L12 VPd3 by PET-OMat-S (machine-learned potential) => atomic volume 15 Å3/atom [experiment: VPd3 (I4/mmm): volume = 14.34 Å³/atom (diffraction)]
Ti2Te3 (R-3) by r2SCAN => atomic volume 25 Å3/atom
Pb4SnSTe4 (R-3m) by PBEsol => atomic volume 31 Å3/atom
Sc2MnCuSi4 (Amm2), (001)-plane biaxial strain: -2.4% by BEEF-vdW => atomic volume 14 Å3/atom
MgS (P42/mnm) by PBEsol => atomic volume 23 Å3/atom [experiment: MgS (Fm-3m): volume = 17.61 Å³/atom (diffraction)]
α-Mg2C3, at 6 gigapascals by r2SCAN => atomic volume 12 Å3/atom
Pt7Pd (Fm-3m), at 3 gigapascals by optB86b-vdW => atomic volume 15 Å3/atom
SrCuSeF (P4/nmm) by LDA => atomic volume 17 Å3/atom [experiment: volume = 18.25 Å³/atom (diffraction)]
Mg4HfZrFe2Rh8 (I4/mmm) by PET-OMat-S (machine-learned potential) => atomic volume 15 Å3/atom
BaMgCu2P2 (P-3m1), (10-10)-plane biaxial strain: +3% by SevenNet-0 (machine-learned potential) => atomic volume 20 Å3/atom
Pt2Al3 (P-3m1), +1% axial strain in the [11-20] direction by PBEsol => atomic volume 16 Å3/atom
Ni5Ge (C2/m), +1% biaxial strain in the (100) plane by PET-OMat-S (machine-learned potential) => atomic volume 11 Å3/atom
VWMo2Se8 (Imm2) by r2SCAN+D3(BJ) => atomic volume 20 Å3/atom
GdH3 (P63/mmc) by PBEsol => atomic volume 10 Å3/atom [experiment: GdH3 (P-3c1): volume = 10.13 Å³/atom (diffraction)]
Sn2ZrS4Te2 (P-3m1), -2.25% axial strain in the [11-20] direction by rev-vdW-DF2 => atomic volume 25 Å3/atom
RuPd3Ge4 (Pm) by PET-MAD-S 1.6 (machine-learned potential) => atomic volume 16 Å3/atom